Simulation summary

Compound  Symmetry  Case  Functional  Remark  Result  lab value
Y2Cu2GeSn  P-6m2, hexagonal  fixed La2Cu2GeSn cell  r2SCAN  -  lowest zone-centre optic mode frequency (negative when imaginary) 19.74 cm-1  -
Sr3Al2As3P  C2  +2.4% uniaxial strain along [100]  HSE06  -  lowest zone-centre optic mode frequency (negative when imaginary) 57.82 cm-1  -
TiPt2Se6  P-3m1, trigonal  P = 2 GPa  rVV10  -  lowest zone-centre optic mode frequency (negative when imaginary) 31.78 cm-1  -
InGa3BSb5  R3m, rhombohedral  -  PBEsol  -  lowest zone-centre optic mode frequency (negative when imaginary) 28.62 cm-1  -
Ta5V  P4/mmm, tetragonal  uniaxially strained by +3% along [110]  PET-OMat-S (machine-learned potential)  -  lowest zone-centre optic mode frequency (negative when imaginary) 45.41 cm-1  -
Cd2Ni3Si  R-3m, rhombohedral  fixed Mg2Ni3Si cell  r2SCAN  -  lowest zone-centre optic mode frequency (negative when imaginary) 128.1 cm-1  -
AlB2-type niobium diboride  -  applied [11-20]–[0001] shear of +1.2%  MACE-MPA-0 (machine-learned potential)  -  lowest zone-centre optic mode frequency (negative when imaginary) 351.7 cm-1  -
beryllium oxide  P42/mnm, tetragonal  P = 10 GPa  r2SCAN  -  lowest zone-centre optic mode frequency (negative when imaginary) 173.9 cm-1; Tr(κ_L)/3 at room temperature 261.2 W/m·K; 300 K lattice thermal conductivity (LTC) transverse to the c axis 207.9 W/m·K; lattice contribution to the c-axis thermal conductivity at room temperature 367.7 W/m·K; average κ_L at room temperature (isotopically pure) 264.0 W/m·K  BeO (P63mc) at ambient pressure: thermal conductivity = 210 W/(m K) (density 2.8 g/cm3); BeO (bromellite, P63mc) at ambient pressure: thermal conductivity = 370 W/(m K) (in the basal plane); BeO (wurtzite, P63mc) at ambient pressure: thermal conductivity = 250 W/(m K) (ceramic)
PtIn2  Fm-3m  -2.4% biaxial strain in the (111) plane  PET-OMAD-S (machine-learned potential)  -  lowest zone-centre optic mode frequency (negative when imaginary) 134.4 cm-1  -
Fe2CoMn3  P2/m  -  PET-OMat-S (machine-learned potential)  not the ground state  lowest zone-centre optic mode frequency (negative when imaginary) 118.1 cm-1  -
hexagonal cadmium telluride  -  P = 2 GPa  r2SCAN  -  lowest zone-centre optic mode frequency (negative when imaginary) 23.89 cm-1; Tr(κ_L)/3 at room temperature 4.314 W/m·K; 300 K lattice thermal conductivity (LTC) transverse to the c axis 4.018 W/m·K; average κ_L at room temperature (isotopically pure) 4.389 W/m·K  CdTe (F-43m) at ambient pressure: thermal conductivity = 7.5 W/(m K) (300 K), thermal conductivity = 6.3 W/(m K)
NiAuPb2  P-3m1, trigonal  -  PBEsol  -  lowest zone-centre optic mode frequency (negative when imaginary) 80.86 cm-1  -
Y3Cu2Ag  P4/mmm, tetragonal  -  PET-MAD-S 1.6 (machine-learned potential)  -  lowest zone-centre optic mode frequency (negative when imaginary) 58.11 cm-1  -
Cd3Zn3S2Te4  P3m1, trigonal  applied [1-100]–[0001] shear of +2.25%  HSE06  -  lowest zone-centre optic mode frequency (negative when imaginary) 21.76 cm-1  -
CaAsH  P21/m, monoclinic  fixed SrAsH cell  PET-OMat-S (machine-learned potential)  -  lowest zone-centre optic mode frequency (negative when imaginary) 65.75 cm-1  -
CaPdBi  F-43m  -  LDA  -  lowest zone-centre optic mode frequency (negative when imaginary) 108.3 cm-1  -